DFT results

SevenNet-l3i5 (machine-learned potential) run on orthorhombic HfAl2 (Cmmm) finished: volume = 17.8 Å³/atom
PBEsol run on ZrSeH2 (R3m) finished: volume = 11.9 Å³/atom
r2SCAN+D3(BJ) run on orthorhombic Al2PSb (Pmc2_1) finished: volume = 24.3 Å³/atom
r²SCAN run on tetragonal Mg4ZnO5 (I4/m), +1% isotropic strain within the (100) plane finished: volume = 9.5 Å³/atom
BEEF-vdW run on rhombohedral InGeTe2 (R-3m), -1.5% isotropic strain within the (0001) plane finished: volume = 29.7 Å³/atom
HSE06 run on IrAg7 (Fm-3m) finished: volume = 17.0 Å³/atom
SevenNet-l3i5 (machine-learned potential) run on V3Nb (P4/mmm) finished: volume = 14.8 Å³/atom
r²SCAN run on tetragonal Hf3Zn2In (P4/mmm), +0.5% strain applied along the [001] axis finished: volume = 18.9 Å³/atom
PBEsol run on Cu2CrInO4 (C2/m) (remark: not the ground state) finished: volume = 12.1 Å³/atom
SCAN run on Mg2Si (Fm-3m), -3.6% uniaxial strain along [001] finished: volume = 20.6 Å³/atom; vs experimental value: unstrained Mg2Si (Fm-3m): volume 21.22 Å³/atom (diffraction)
r²SCAN run on orthorhombic La3TaO7 (C222_1) finished: volume = 15.2 Å³/atom
SevenNet-l3i5 (machine-learned potential) run on rhombohedral NiAl4 (R-3m) finished: volume = 14.7 Å³/atom
r²SCAN run on Cu3TaS2Te2 (Cmm2), at 2 GPa finished: volume = 22.5 Å³/atom
LDA run on Mo2Ga (I4/mmm) finished: volume = 14.7 Å³/atom
HSE06 run on Mn2P (I4/mcm) finished: volume = 10.4 Å³/atom; vs experimental value: Mn2P (P-62m): volume 12.26 Å³/atom (diffraction)
LDA run on trigonal BaSbAsO6 (P312), at 4 gigapascals finished: volume = 13.7 Å³/atom
r2SCAN+rVV10 run on tetragonal Nb3Pt2 (I4/mmm) finished: volume = 16.5 Å³/atom
rVV10 run on trigonal Ge2In2S5 (P-3m1) finished: volume = 22.8 Å³/atom
LDA run on monoclinic RbAuSeTe2 (C2/c) finished: volume = 31.1 Å³/atom
GAM run on orthorhombic silver gallium diselenide (Pmn2_1) finished: volume = 28.2 Å³/atom; vs experimental value: AgGaSe2 (I-42d): volume 24.42 Å³/atom (diffraction)
r²SCAN run on tetragonal Li2MgCdBi2 (P-4m2) finished: volume = 26.4 Å³/atom
PBEsol run on hexagonal Zr3AgAl3Si2 (P-62m) finished: volume = 17.0 Å³/atom
rVV10 run on monoclinic SnPbCdO2Cl2 (Cm) finished: volume = 21.7 Å³/atom
PET-OMat-S (machine-learned potential) run on hexagonal MnGa2 (P6/mmm) (remark: doubtful: it relaxed to a cell whose proportions differ from the given one's by over 8%) finished: volume = 15.1 Å³/atom